Computed values

Compound	Space group	System	Functional	Result	measured
Rb₂Se₂	P6̄2m, hexagonal	-	HSE06	computed min. direct gap 2.19 eV	-
ZrPtSn	F-43m	-	HSE06	computed min. direct gap 2.17 eV; crystal density 10.47 g cm⁻³; decomposition energy (negative if stable) -270 meV atom⁻¹	-
Li4(OH)3Br	P21/m	-	HSE06	computed min. direct gap 6.12 eV; crystal density 1.96 g cm⁻³; decomposition energy (negative if stable) -20 meV atom⁻¹	Li4(OH)3Br (phase not stated): density = 1.85 g/cm³ (solid close to peritectic temperature (289 C))
NaGa₅O₈	Cm, monoclinic	-	HSE06	computed min. direct gap 4.28 eV; crystal density 5.615 g cm⁻³	-
Zn2GeSiAs4	I-4	-	HSE06	computed min. direct gap 1.52 eV	-
Ca₂PbSiN₄	I4̄2m, tetragonal	-	HSE06	computed min. direct gap 1.66 eV	-
ordered Ba₀.₇₅Sr₀.₂₅I₂	I4/mmm, tetragonal	-	HSE06	computed min. direct gap 4.16 eV	-
MgGeAsP	I212121	-	HSE06	computed min. direct gap 1.94 eV	-
Cs₂LiTlF₆	Fm3̄m, cubic	-	HSE06	computed min. direct gap 5.45 eV; computed band gap with SOC 5.43 eV	-
YFeH₄	Cmcm, orthorhombic	-	HSE06	computed min. direct gap 0.62 eV	-
AgAlSnTe4	I-4	-	HSE06	computed min. direct gap 1.61 eV	-
Al2Si2O7	C2/c	-	HSE06	computed min. direct gap 7.20 eV	-
Sr₃Fe₂O₅Br₂	I4/mmm, tetragonal	-	r²SCAN+U+rVV10	computed min. direct gap 2.67 eV	-
AlAsO₃	Pnma, orthorhombic	-	HSE06	computed min. direct gap 5.00 eV; crystal density 5.08 g cm⁻³; decomposition energy (negative if stable) 277 meV atom⁻¹	-
hillite (Ca₂Zn(PO₄)₂·2H₂O)	-	-	HSE06	computed min. direct gap 7.28 eV	-
Mg3ZnO4	Cm	-	HSE06	computed min. direct gap 4.32 eV	-
Ag₃PS₄	Pmn2₁, orthorhombic	-	HSE06	computed min. direct gap 2.24 eV; computed band gap with SOC 2.24 eV	optical gap = 2.43 eV (at room temperature, by diffuse reflectance), band gap = 2.43 eV (powder, diffuse reflectance)
K₂Ag₂SnSe₄	P2/c, monoclinic	-	HSE06	computed min. direct gap 1.79 eV	-
Li₂SrSiO₄	P3₁21, trigonal	-	HSE06	computed min. direct gap 6.68 eV	-
RbNaO	P4/nmm, tetragonal	-	HSE06	computed min. direct gap 3.80 eV; computed band gap with SOC 3.66 eV	-
ordered In₀.₅Ga₀.₅As₀.₅P₀.₅	Cc, monoclinic	-	HSE06	computed min. direct gap 1.41 eV; computed band gap with SOC 1.35 eV	-
BaNb₂O₆	P3̄1m, trigonal	no spin	r²SCAN	computed min. direct gap 4.08 eV	BaNb2O6 (C2221): band gap = 3.84 eV (powder, diffuse reflectance)
Ca2H3Cl	P-3m1	-	HSE06	computed min. direct gap 2.71 eV	-
CsPO2F2	Pnma	-	HSE06	computed min. direct gap 7.28 eV	-
SrCuSeF	P4/nmm, tetragonal	-	HSE06	computed min. direct gap 2.49 eV; computed band gap with SOC 2.41 eV	SrCuSeF (P4/nmm): band gap = 2.8 eV (film, UV-vis-NIR optical transmission), optical gap = 2.8 eV (at an unstated temperature, by optical transmission, on a film)
Al₂TeSe₂	I4₁md, tetragonal	-	HSE06	computed min. direct gap 3.45 eV	-
SrAg₂GeS₄	Ama2, orthorhombic	-	HSE06	computed min. direct gap 2.25 eV	-
TiV₂O₄	Fd3̄m, cubic	-	PBE0	computed min. direct gap 3.03 eV; crystal density 4.63 g cm⁻³; decomposition energy (negative if stable) -11 meV atom⁻¹	-
NaMgF3	Pm-3m	-	HSE06	computed min. direct gap 8.87 eV	-
KBa₂Ga₂F₁₁	I4/mmm, tetragonal	-	HSE06	computed min. direct gap 8.67 eV; computed band gap with SOC 8.66 eV	-
FeSeO₄	Cmcm, orthorhombic	-	HSE06	computed min. direct gap 2.90 eV; crystal density 4.29 g cm⁻³; decomposition energy (negative if stable) 85 meV atom⁻¹	-
ScSbS₄	P1̄, triclinic	-	HSE06	computed min. direct gap 2.15 eV; computed band gap with SOC 2.15 eV	-